Compound	Symmetry	Case	Method	Volume [Å3/atom]	measured
CuKNa4O2Se	P4/mmm	ε_[001] = -1.5%, uniaxial	DFT (LDA)	19	-
FScSe	C2/m	-	SevenNet-l3i5+D3(BJ) (machine-learned potential)	18	-
Hf2N2Ti	R-3m	-	DFT-PBEsol	13	-
HfPdCuIn	F-43m	-	MS1	17	-
scandium orthotantalate (ScTaO4)	Cmmm	-	revTPSS	12	-
Br4Cl4CsFr3	Amm2	-	PET-MAD-S 1.6 (machine-learned potential)	41	-
BiGaO3	Pcca	-0.75% biaxial strain in the (010) plane	PET-OMAD-S (machine-learned potential)	14	-
AlB2-type HfB2	P6/mmm	-	DFT-PBEsol	10	volume = 9.90 Å³/atom (diffraction)
tetragonal strontium hafnium oxide	-	(001) biaxial strain, ε = +2%	PET-OMAD-S+D3(BJ) (machine-learned potential)	14	-
stannous telluride (SnTe)	R-3m	(0001) biaxial strain, ε = -0.75%	optB88-vdW	36	unstrained SnTe (Fm-3m): volume = 31.45 Å³/atom (diffraction)
DyWO4	Cmmm	-	PET-OMat-S (machine-learned potential)	14	-
LaNaSe2	R-3m	-	PET-OMat-S (machine-learned potential)	29	-